When LiInO2 (I41/amd) is measured, the optical gap is 4.0 eV (from a Tauc plot, at an unstated temperature, by diffuse reflectance, on a powder). Calculations on lithium indium oxide (LiInO2) (space group I41/amd) with G0W0 with the Bethe-Salpeter equation (from r²SCAN) (remark: estimated for the indirect exciton, with the direct one at 4.32 eV) yield a calculated optical bandgap at the G0W0/BSE level of 3.67 eV.
Calculations on K2Mg2Si2O7 (space group P-31m) with G0W0 with the Bethe-Salpeter equation (from r²SCAN) yield a calculated optical bandgap at the G0W0/BSE level of 7.98 eV, a lowest direct exciton energy (G0W0+BSE) of 7.98 eV and a calculated excitonic binding energy entering the optical bandgap of 0.69 eV.
In the lab, MgTiO3 (R-3) shows a band gap of 3.7 eV (298 K). Calculations on geikielite (MgTiO3) (space group R-3) with G0W0 with the Bethe-Salpeter equation (from r²SCAN) yield a calculated optical bandgap at the G0W0/BSE level of 4.85 eV, a lowest direct exciton energy (G0W0+BSE) of 4.86 eV and a calculated excitonic binding energy entering the optical bandgap of 1.07 eV.
In the lab, Sr2TiO4 (I4/mmm) shows a band gap of 3.52 eV (powder, 295 K, diffuse reflectance). Calculations on Ruddlesden-Popper Sr2TiO4 (space group I4/mmm) with G0W0 with the Bethe-Salpeter equation (from r²SCAN) (remark: estimated for the indirect exciton, with the direct one at 3.87 eV) yield a calculated optical bandgap at the G0W0/BSE level of 3.58 eV.
In experiments on CsDyCdSe3 (Cmcm), the band gap is 2.51 eV (single crystal, (001) face). With G0W0 with the Wannier-Mott model (from r²SCAN), we obtain for CsDyCdSe3 (space group Cmcm) (remark: with the binding by the Wannier-Mott model; 4f levels left out) a calculated optical bandgap at the G0W0/BSE level of 3.61 eV and a lowest direct exciton energy (G0W0+BSE) of 3.61 eV.
With G0W0 with the Bethe-Salpeter equation (from r²SCAN), we obtain for alpha-lithium aluminate (space group R-3m) (remark: estimated for the indirect exciton, with the direct one at 9.45 eV) a calculated optical bandgap at the G0W0/BSE level of 9.34 eV.
Calculations on K3PO4 (space group Pnma) with G0W0 with the Bethe-Salpeter equation (from r²SCAN) yield a calculated optical bandgap at the G0W0/BSE level of 6.29 eV, a lowest direct exciton energy (G0W0+BSE) of 6.29 eV and a calculated excitonic binding energy entering the optical bandgap of 1.12 eV.
Experimentally, Zn3WN4 (Pmn21) has a band gap of 4.0 eV (powder, diffuse reflectance). With G0W0 with the Bethe-Salpeter equation (from r²SCAN), we obtain for wurtzite-derived Zn3WN4 (remark: estimated for the indirect exciton, with the direct one at 3.75 eV) a calculated optical bandgap at the G0W0/BSE level of 3.50 eV.
With G0W0 with the Wannier-Mott model (from r²SCAN), we obtain for MgAl2GeN4 (space group I-42m) (remark: with the binding by the Wannier-Mott model) a calculated optical bandgap at the G0W0/BSE level of 5.25 eV and a lowest direct exciton energy (G0W0+BSE) of 5.25 eV.
With G0W0 with the Wannier-Mott model (from r²SCAN), we obtain for ZnAl2Se2S2 (space group C2) (remark: with the binding by the Wannier-Mott model) a calculated optical bandgap at the G0W0/BSE level of 4.12 eV and a lowest direct exciton energy (G0W0+BSE) of 4.21 eV.
In experiments on MgMoO4 (C2/m), the optical gap is 4.97 eV (the energy at which the edge's Urbach tails converge, from 100 to 500 K, by optical absorption, on a single crystal). Calculations on β-MgMoO4 (space group C2/m) with G0W0 with the Bethe-Salpeter equation (from r²SCAN) yield a calculated optical bandgap at the G0W0/BSE level of 4.19 eV, a lowest direct exciton energy (G0W0+BSE) of 4.23 eV and a calculated excitonic binding energy entering the optical bandgap of 2.31 eV.